DFT-r2SCAN gives CaV2N2 in R-3m a volume of 12 Å³ per atom.

DFT-PBE predicts that SrNi<sub>2</sub>Si in Pmmn has a volume of 19 Å³ per atom.

DFT-PBE predicts that Rh<sub>2</sub>PS<sub>3</sub> in P2<sub>1</sub> has a volume of 16 Å³ per atom.

DFT-PBEsol gives Na<sub>2</sub>SrP<sub>4</sub>O<sub>12</sub> in C2 a volume of 14 Å³ per atom. Measurements on Na2SrP4O12 (P4/nbm) find a volume of 12.74 Å³/atom (diffraction).